Simulation summary

Compound; Space group; Case; experiment; Theory; Remark; Result
ZrTlAg₃S₄; P4̄3m; -; -; HSE06; -; volume per atom 27.9 Å³ per atom
Ni₂CoFe; I4/mmm; +2.4% equibiaxial strain in (001); -; r²SCAN; -; volume per atom 11.1 Å³ per atom
Pd₃Sc₄; R3̄m; -; -; r²SCAN; -; "D_calc 6.003 g cm⁻³; average nearest-neighbour interatomic distance 2.802 Å; unit cell dimension a 4.615 Å; lattice parameter c 22.45 Å; average Pd-site bond length (8 nearest neighbors) 2.830 Å"
ZnBeSiGeAs₄; C2; C2 ordering; -; Hartree-Fock; doubtful: it includes the strain energy of another functional's geometry; energy relative to the I4̄ ordering -6.081 meV atom⁻¹
Al₅InP₂As₄; P3m1; -; -; PBEsol; -; effective mass of electrons 0.34 m₀
TaCu3; Fm-3m; -; -; r²SCAN; -; "D_calc 11.86 g cm⁻³; average nearest-neighbour interatomic distance 2.566 Å; unit cell dimension a 5.927 Å; average Cu-site bond length (12 nearest neighbors) 2.699 Å"
Tl₃Pu; Pm3̄m; -; -; PET-OMat-S (machine-learned potential); -; volume per atom 27.8 Å³ per atom
PtPd6Au; P4/mmm; -; -; PET-OMat-S (machine-learned potential); -; volume per atom 15.6 Å³ per atom
MoSeTe; P1̄; -; -; rev-vdW-DF2; -; volume per atom 23.5 Å³ per atom
PdFe₂Ti₃; P4/mmm; +2% equibiaxial strain in (001); -; EAM (force field); -; "strain energy 1.618 meV atom⁻¹; mean in-plane normal stress in the tension-positive convention 0.993 GPa"
CV₂; P3̄m1; -1.2% axial strain in the [0001] direction; unstrained CV2 (Pbcn): volume = 10.99 Å³/atom (diffraction); HISS; -; volume per atom 10.2 Å³ per atom
Xe; P6₃/mmc; -; -; SevenNet-l3i5+D3(BJ) (machine-learned potential); -; "arithmetic mean of the Voigt and Reuss shear moduli 0.91 GPa; VRH-averaged elastic modulus E 2.62 GPa; structural energy difference ΔE relative to the fcc phase 0.06 meV atom⁻¹; Hill-averaged Poisson ratio 0.434"
Ag2Zn5Al; Pbam; +2% biaxial strain in the (010) plane; -; r²SCAN; -; "unit cell dimension a 5.769 Å; b lattice parameter 10.71 Å; lattice parameter c 4.011 Å; D_calc 7.638 g cm⁻³; average nearest-neighbour interatomic distance 2.671 Å; shortest center-to-vertex distance in the Zn coordination polyhedron 2.670 Å"
TiZr₂Te₆; C2/m; -; -; rev-vdW-DF2; -; volume per atom 28.8 Å³ per atom
L12 Pt₃Ti; -; -0.5% axial strain in the [001] direction; -; r²SCAN; -; computed VBM–CBM gap 0.00 eV
MgMnNb₆; Pm3̄; -2.4% axial strain in the [111] direction; -; r²SCAN; -; "unit cell dimension a 5.155 Å; D_calc 7.723 g cm⁻³; average nearest-neighbour interatomic distance 2.570 Å; shortest center-to-vertex distance in the Mn coordination polyhedron 2.807 Å; longest Mn bond length in the first coordination shell 2.912 Å; ⟨ε_⊥⟩ 1.106 %"